Computed values

When NiAs-type molybdenum mononitride (P6_3/mmc) (+3% strain applied along the [11-20] axis) is calculated with DFT (LDA), the near-Fermi-level density of states (DOS, window half-width ≈ 0.2 eV) is 0.475 states/eV per atom and the Fermi-surface average of vF is 6.782 10⁵ m/s. We ran DFT-PBEsol on SiGe (P63/mmc) (+1.2% uniaxial strain along [11-20]) (remark: doubtful: the gap is so narrow that the bands may be inverted) and found that its conduction-band effective mass is 0.18 m_e. When KAlZr2O6 (Amm2) is calculated with SevenNet-0 (machine-learned potential), the atomic volume is 19 Å3/atom. When Zn2TiSnO6 (C2/m) is calculated with DFT-PBE (remark: without LO-TO splitting), the highest phonon wavenumber at q = 0 (without LO–TO splitting) is 716 cm⁻¹. When tetradymite-type Sb2SeTe2 ((0001) biaxial strain, ε = +1.6%) is calculated with vdW-DF-C09, the lowest optical-branch frequency at the BZ center (negative for an imaginary mode) is 51.62 cm⁻¹. We ran r²SCAN+D3(BJ) on Mg2SSe (P-4m2) (-1.6% strain applied along the [001] axis) and found that its E_strained − E_unstrained is 0.522 meV per atom and its uniaxial tensile stress (negative in compression) is -0.418 GPa. We ran DFT (r2SCAN) on Cd4SSeTe2 (Pm) (remark: doubtful: it includes the strain energy of another functional's geometry) and found that its formation energy is -0.6 eV per atom. When fluorite-type PtGa2 (Fm-3m) is calculated with MACE-MPA-0 (machine-learned potential), the G_Hill is 16.64 GPa, the E_VRH is 47.01 GPa, the single-crystal elastic constant C11 is 104.2 GPa, the single-crystal elastic constant C12 is 82.25 GPa, the single-crystal elastic constant C44 is 22.02 GPa and the Poisson's ratio (Voigt–Reuss–Hill average) is 0.412. We ran PBE+D3(BJ) on NdOI (P4/nmm) (P = 8 GPa) and found that its calculated band-gap energy is 0.0 eV. We ran PBE+D3(BJ) on TaW3S7Se (P3m1) ((0001) biaxial strain, ε = -3%) and found that its near-Fermi-level density of states (DOS, window half-width ≈ 0.4 eV) is 0.183 states/eV per atom, its E_strained − E_unstrained is 31.19 meV per atom and its mean in-plane stress (negative in compression) is -9.491 GPa. When ZrMoSi4 (Cmme) is calculated with PET-OMAD-S (machine-learned potential), the bulk modulus K is 153 GPa. When a 2D form of GeAsSe (in-plane uniaxial ε = -1%, ⊥ shortest lattice translation) is calculated with SevenNet-l3i5 (machine-learned potential), the lowest optical-branch frequency at the BZ center (negative for an imaginary mode) is 21.31 cm⁻¹. When ilmenite NaSbO3 (R-3) (+1.2% biaxial strain in the (0001) plane) is calculated with PET-OMAD-S (machine-learned potential), the atomic volume is 13 Å3/atom. In the lab, unstrained NaSbO3 (R-3) shows a volume of 12.92 Å³/atom (diffraction). When Al4PAs2Sb (Pmm2) ((001) biaxial strain, ε = +3%) is calculated with DFT-PBEsol (remark: doubtful), the direction-averaged hole mass mh (harmonic mean) is 0.407 m_e. When In6As5Sb (P3m1) ((11-20) biaxial strain, ε = -1.5%) is calculated with DFT-PBEsol, the atomic volume is 29 Å3/atom. When CrFeB4 (P-6m2) (uniaxially strained by +2% along [1-100], zero transverse strain) is calculated with DFT-PBEsol, the mean distance to the closest neighbouring atom is 1.873 Å, the shortest Cr–neighbor distance in the first coordination shell is 2.119 Å and the maximum first-shell Cr–neighbour separation r_max is 2.147 Å.